DFT results

We ran mBJ on Hf3SiO8 [P2/m] (at 3 GPa) and found that its hole mass (harmonic mean over directions) is 2.411 m_e.
We ran DFT (PBE) on GaAlO3 [R3c] (-3% uniaxial strain along [0001]) (remark: doubtful) and found that its mean transverse strain is 0.631 %.
We ran PW91 on CsCl-type CoSi [Pm3̄m] and found that its density of states within about 0.2 eV of the Fermi level is 0.867 states/eV per atom, its mean Fermi velocity is 2.529 10⁵ m/s, its spin polarisation near the Fermi level is -55.21 % and its largest spin moment on one atom is 0.517 μB.
When Ga₂AlP₂Sb [P3m1] is calculated with r²SCAN+rVV10, the calculated smallest direct gap is 0.158 eV.
When LaFe₅ [P6/mmm] is calculated with DFT (LDA), the net magnetic moment is 1.8 μB per atom.
When a two-dimensional crystal of WMoSeS₂Te (+1.6% uniaxial strain along a shortest lattice vector, other dimensions held) is calculated with DFT (PBE) (remark: doubtful), the electron affinity is 4.4 eV.
When Cu₆RuPdN₂ [P4/mmm] is calculated with SevenNet-l3i5 (machine-learned potential), the elastic constant C44 is 43.54 GPa.
We ran PBE+D3(BJ) on Ga₂NP [P6̄m2] and found that its density is 3.919 g/cm³, its mean distance to the nearest neighbour is 2.091 Å, its lattice constant a is 3.622 Å, its lattice constant c is 6.879 Å and its mean distance from the Ga site to its 3 nearest neighbours is 2.091 Å.
We ran PET-OMat-S (machine-learned potential) on CrMnTe₂ [Pnnm] and found that its bulk modulus is 42 GPa.
When m-Li₂ZrO₃ is calculated with DFT (PBE), the shortest distance from Li to its first shell of neighbours is 2.055 Å and the longest distance from Li to its first shell of neighbours is 2.438 Å.
When In2PSb [R3m] (at 4 GPa) is calculated with PET-OMat-S (machine-learned potential), the volume is 29 Å³ per atom.
We ran DFT (PBE) on half-Heusler ScNiSb and found that its calculated band gap is 0.3 eV. Measurements on it find a band gap of 0.38 eV (Arrhenius fit of resistivity).
When MgGa₂GeN₄ [Pmm2] (-1% biaxial strain in the (001) plane) is calculated with DFT (PBEsol), the energy relative to the unstrained cell is 1.695 meV/atom and the mean in-plane stress, positive in tension is -2.268 GPa.
When RuFe₂Ni [P4/mmm] (+3% uniaxial strain along [001]) is calculated with DFT (PBE), the density of states within about 0.2 eV of the Fermi level is 1.463 states/eV per atom, the mean Fermi velocity is 2.016 10⁵ m/s, the spin polarisation near the Fermi level is -18.22 % and the largest spin moment on one atom is 2.383 μB.
We ran DFT (PBE) on Ca₃Ag₃P₂Bi [P6̄] (remark: doubtful) and found that its shear modulus (Hill average) is 31.79 GPa, its Young's modulus (Hill average) is 80.63 GPa, its elastic constant C11 is 99.19 GPa, its elastic constant C12 is 36.94 GPa, its elastic constant C13 is 37.28 GPa and its elastic constant C33 is 100.7 GPa.
We ran DFT (PBEsol) on W2IrPt [Pmm2] and found that its transverse speed of sound in a polycrystal is 3.056 km/s and its elastic Debye temperature is 411.3 K.
We ran DFT (PBEsol) on CuS [P4₂/mmc] (+1% biaxial strain in the (001) plane) and found that its density of states within about 0.2 eV of the Fermi level is 0.381 states/eV per atom, its mean Fermi velocity is 6.408 10⁵ m/s and its energy relative to the unstrained cell is 0.581 meV/atom.
We ran GLLB-SC on BaSrHf₂O₆ [Fm3̄m] and found that its calculated band gap is 6.7 eV.
We ran PET-MAD-S 1.6 (machine-learned potential) on Y₂GaIn₂As [Amm2] (remark: without LO-TO splitting) and found that its highest zone-center phonon frequency is 174 cm⁻¹.
When a two-dimensional crystal of GeNBr is calculated with DFT (PBE), the ionization potential is 6.4 eV.
We ran LAK on Hf₂CTa [Imm2] and found that its density of states within about 0.2 eV of the Fermi level is 0.768 states/eV per atom and its mean Fermi velocity is 2.659 10⁵ m/s.
We ran DFT (PBE) on ZrTiVN₃ [P3m1] and found that its density of states within about 0.2 eV of the Fermi level is 0.520 states/eV per atom.
When Au₂MnSnS₄ [I4̄2m] is calculated with DFT (PBE) (remark: doubtful: it includes the strain energy of another functional's geometry), the formation energy is -0.2 eV per atom.
When PbCdTe₂ [P6̄m2] is calculated with revTPSS (remark: doubtful), the density of states within about 0.2 eV of the Fermi level is 0.338 states/eV per atom.